At the PBEsol level, Rh2V5Ta (space group P-4m2) (+1% equibiaxial strain in (001)) shows an atomic volume of 14.0 Å^3/atom.

According to PBEsol, Cd4MgSSe4 (space group R3m) has a calculated band-gap energy of 0.73 eV.

In the lab, PtO (P42/mmc) shows a formation enthalpy of -71.2 kJ/mol, or -0.369 eV/atom (298 K). At the LDA level, PtO (space group P42/m) (remark: doubtful: it includes the strain energy of another functional's geometry) shows a ΔHf of -0.41 eV per atom.

According to r2SCAN0, Pb2STe (space group P-1) has a calculated band-gap energy of 1.81 eV.

At the PBEsol level, K2ZrPoO6 (space group Fm-3m) shows an atomic volume of 13.9 Å^3/atom.

According to r2SCAN, MoTa5Si4 (space group P4/m) has an atomic volume of 15.4 Å^3/atom.

Measurements on BaGe7P12 (R-3) find a band gap of 1.6 eV (powder, diffuse reflectance). At the RS-DDH level, BaGe7P12 (space group R-3) shows a calculated band-gap energy of 1.47 eV.

According to r2SCAN+rVV10, a sheet of Nb2S3Te (remark: doubtful) has a work function Φ of 5.95 eV.

According to PBEsol+SOC, TiScNa2O4 (space group P2/m) has an average DOS within approximately ±0.2 eV of the Fermi level of 0.370 states/eV per atom, a maximum local spin moment of 0.731 μ_B and a max. abs. orbital moment on a single atom of 0.023 μ_B.

At the HSE06+BSE level, BiAlMg2O6 (space group R3) shows an electron–hole binding energy of the lowest direct excitonic state of 0.523 eV and an optical gap (lowest bright exciton) of 2.479 eV.

Experiment gives MoV2O8 (Cmm2) a volume of 13.18 Å³/atom (diffraction). At the LDA level, MoV2O8 (space group C2/m) shows an atomic volume of 12.2 Å^3/atom.

As measured, unstrained Ru2Y2O7 (cubic pyrochlore, Fd-3m) has an ordered moment of 1.36 μB (for Ru, neutron powder diffraction). According to optPBE-vdW, Ru2Y2O7 pyrochlore (biaxially strained by -3% in the (001) plane, cell otherwise fixed) has an average DOS within approximately ±0.4 eV of the Fermi level of 0.694 states/eV per atom, a spin polarization near the Fermi level of -12.96 % and a maximum local spin moment of 0.305 μ_B.

According to r2SCAN+SOC, Ru2NbTa3 (space group P-1) (remark: doubtful: the cells may differ in a second way, such as a distortion that only some of them made, so their differences needn't come from the stated change) has an average DOS within approximately ±0.4 eV of the Fermi level of 0.704 states/eV per atom.

According to PBEsol, CoNi2Mn (space group I4/mmm) has a magnetic moment of 1.20 μB/atom.

At the HSE06 level, Ti3Si4C7 (space group R3m) shows a threshold energy for strong absorption (10 per micrometer) of 2.003 eV, a R(589 nm) of 36.48 %, a n(589 nm) of 3.900, an imaginary part of the refractive index at 589 nm of 0.743, a n(193 nm) of 2.206 and an imaginary part of the refractive index at 193 nm of 1.556.

At the PBEsol level, Zr2GeSb3 (space group P-4m2) (remark: without LO-TO splitting) shows an ω_max(Γ) of 215 cm^-1.

According to HSE06, Al10WMo (space group P312) has an elastic stiffness constant C33 of 303.8 GPa, an elastic stiffness constant C44 of 118.4 GPa, a polycrystalline Poisson's ratio ν (Hill average) of 0.181, a speed of sound (longitudinal, polycrystalline) of 7.463 km/s, a speed of sound (shear waves, polycrystal) of 4.659 km/s and a Debye temperature from elastic constants of 617.4 K.

At the PBEsol level, CdPrKSe3 (space group Cmcm) shows a ρ_calc of 5.012 g/cm³, a mean nearest-neighbor separation of 2.784 Å, a unit cell dimension a of 4.297 Å, a lattice parameter b of 14.59 Å, a c of 11.19 Å and an avg. NN distance at the K site (13 neighbors) of 3.753 Å.

According to PBEsol, Mn3Fe3PtCo (space group P4mm) (+0.75% biaxial strain in the (001) plane) (remark: doubtful) has a calculated band-gap energy of 0.00 eV.

At the HSE06 level, Fe4V3TiTa4 (space group P2/m) shows a calculated band-gap energy of 0.00 eV.

According to PET-OMat-S (machine-learned potential), Cu7Ge (space group Fm-3m) has a speed of sound (longitudinal, polycrystalline) of 4.519 km/s, a speed of sound (shear waves, polycrystal) of 2.167 km/s and a Debye temperature from elastic constants of 314.4 K.

According to PBEsol, Zr4Ir4FeCoNi2Al4 (space group I-42m) has a unit cell dimension a of 6.165 Å, a c of 12.46 Å, a ρ_calc of 10.34 g/cm³, a mean nearest-neighbor separation of 2.674 Å, a shortest bond length from Ir to its first coordination sphere of 2.673 Å and a distance from Ir to its farthest first-shell neighbor of 2.684 Å.

At the LDA level, VTa2O6 (space group P4_2/mnm) (+2% equibiaxial strain in (001)) (remark: not the ground state) shows a maximum local spin moment of 2.341 μ_B.

According to PBEsol, CdHgSi2P4 (space group I-4) (on the lattice of MgHgSi2P4) has an average electron effective mass of 0.31 m_e.

According to PBEsol+DMFT, Cu4CoTa (space group F-43m) has a largest long-lived d-shell local moment in the paramagnetic state of 0.267 μ_B, a largest equal-time local magnetic moment of any d shell of 1.480 μ_B and a QP mass enhancement of 1.251.

According to TM, Zr2HfN (space group Immm) (-1.5% equibiaxial strain in (001)) has an average DOS within approximately ±0.2 eV of the Fermi level of 0.569 states/eV per atom and a ⟨vF⟩ of 3.661 10⁵ m/s.

According to PBEsol, Mg2GeO4 (space group I-42d) (+1.5% equibiaxial strain in (001)) has a total energy per atom referenced to zero strain of 1.979 meV per atom and an average in-plane stress (σxx + σyy)/2 (tensile > 0) of 1.824 GPa.

At the PET-OMat-S (machine-learned potential) level, Ge5Si4C (space group Imm2) shows an atomic volume of 19.6 Å^3/atom.

According to r2SCAN-L, Pd3MoSi2 (space group P4/mmm) has a ΔHf of -0.05 eV per atom.

According to PBEsol, Al2AgTe4 (space group P-42m) has an average DOS within approximately ±0.2 eV of the Fermi level of 0.449 states/eV per atom, a Hill-averaged shear modulus GH of 11.83 GPa, a Young's modulus E in the Hill approximation of 31.70 GPa, an elastic stiffness constant C11 of 47.39 GPa, an elastic stiffness constant C12 of 34.57 GPa and an elastic stiffness constant C13 of 22.13 GPa.

According to PBEsol, Sn3SeTe2 (space group P-3m1) (-0.5% uniaxial strain along [0001]) has a lowest optical phonon frequency at Γ (imaginary shown as negative) of 27.06 cm^-1.

According to r2SCAN+rVV10, Ge5Se2I6 (space group C2/m) has a ρ_calc of 5.251 g/cm³, a mean nearest-neighbor separation of 2.795 Å, a unit cell dimension a of 13.64 Å, a lattice parameter b of 4.159 Å, a c of 14.45 Å and a conventional-cell β of 98.11 °.